Calculated properties

crystal	symmetry	method	remark	compression modulus [GPa]	experiment
scheelite-type HfGeO<sub>4</sub>	-	r²SCAN+rVV10	-	244	bulk modulus = 242 GPa (high-pressure angle-dispersive powder X-ray diffraction)
rock salt CaSe	#225	DFT-r2SCAN	-	52	bulk modulus = 51 GPa (equation of state)
InSb	-	BLYP	-	29	bulk modulus = 47.4 GPa (zincblende)
alpha-BeH<sub>2</sub>	#72	AM05, Reuss's bound, as under hydrostatic pressure	-	22	-
CaGeO<sub>3</sub> perovskite	#62	rVV10	-	161	bulk modulus = 194 GPa (GdFeO3-type perovskite, isothermal, from high-pressure compression)
tetragonal CuBiOSe	#129	revTPSS	-	88	bulk modulus = 83 GPa (powder, synchrotron XRD in diamond anvil cell)
zinc blende BP	#216	r²SCAN+D3	-	173	bulk modulus = 172 GPa
Fe3P	I-4	DFT-PBE	-	184	bulk modulus = 159 GPa (tetragonal schreibersite, powder, 300 K, synchrotron X-ray diffraction in diamond anvil cell)
NaCl-type NaBr	-	LAK	-	24	bulk modulus = 22.6 GPa (4.2 K)
stibnite Sb<sub>2</sub>S<sub>3</sub>	#62	AM05	-	20	bulk modulus = 26.9 GPa (pressure-volume equation of state)
kagome metal Bi<sub>5</sub>Ti<sub>3</sub>Cs	-	SCAN, Reuss's bound, as under hydrostatic pressure	-	18	-
portlandite (CaO<sub>2</sub>H<sub>2</sub>)	-	AM05	-	30	bulk modulus = 33 GPa
antifluorite Na2S	Fm-3m	r²SCAN+D3	-	33	bulk modulus = 49.4 GPa (antifluorite)
CsH2PO4	P21/m	DFT (LDA)	-	32	-
sillenite-type TiBi<sub>12</sub>O<sub>20</sub>	-	PBE0	-	57	-
brucite (MgO<sub>2</sub>H<sub>2</sub>)	-	PBEsol, Reuss's bound, as under hydrostatic pressure	-	50	bulk modulus = 42 GPa (brucite)
Ti<sub>4</sub>AlN<sub>3</sub> MAX phase	-	r²SCAN0	-	233	bulk modulus = 216 GPa (powder, synchrotron X-ray diffraction in a diamond anvil cell to 55 GPa)
orthorhombic BaV<sub>2</sub>O<sub>6</sub>·H<sub>2</sub>O	#19	PBE+D3, Reuss's bound, as under hydrostatic pressure	-	33	-
Y-124 (Cu<sub>4</sub>YBa<sub>2</sub>O<sub>8</sub>)	-	HSE06, Reuss's bound, as under hydrostatic pressure	-	105	bulk modulus = 108.4 GPa (powder, synchrotron X-ray diffraction in helium at room temperature)
perovskite MgKF<sub>3</sub>	#221	PET-OMat, Reuss's bound at 300 K, on a structure that the potential relaxed and DFT didn't	-	61	bulk modulus = 75.6 GPa (perovskite, single crystal, 298 K, adiabatic, ultrasonic pulse)
monoclinic CaB<sub>3</sub>O<sub>3</sub>(OH)<sub>5</sub>·4H<sub>2</sub>O	#14	vdW-DF-cx	it relaxed far from the starting structure	33	-
cubic SrF2	Fm-3m	HSE06+D3	-	75	bulk modulus = 69.44 GPa (fluorite, 295 K, isothermal, ultrasonic pulse)
half-Heusler BiPdGd	-	BLYP	-	64	-
rock salt PbTe	-	r²SCAN0	-	44	bulk modulus = 41.1 GPa (303 K)
hcp Tc	-	r²SCAN+D4	-	324	bulk modulus = 281 GPa
Bi-I	-	B3LYP, Reuss's bound, as under hydrostatic pressure	-	6	bulk modulus = 31.5 GPa (I)
perovskite YTiO3	Pnma	revPBE	-	172	bulk modulus = 163 GPa (orthorhombic perovskite (GdFeO3 type), 295 K, synchrotron powder XRD in diamond-anvil cell)
skutterudite RhAs<sub>3</sub>	-	vdW-DF-cx	-	128	bulk modulus = 130 GPa (skutterudite)
rutile SnO<sub>2</sub>	-	vdW-DF-cx	-	190	bulk modulus = 212.3 GPa (single crystal, 298 K, ultrasonic pulse superposition)
skutterudite Fe<sub>4</sub>CeP<sub>12</sub>	-	DFT-HSE06	-	162	bulk modulus = 162 GPa (filled skutterudite, high-pressure X-ray diffraction)
ZrGeO4	I41/a	PBE+D3	-	211	bulk modulus = 238 GPa
dolomite (CaMgC<sub>2</sub>O<sub>6</sub>)	-	MS2	-	97	bulk modulus = 94.9 GPa (dolomite)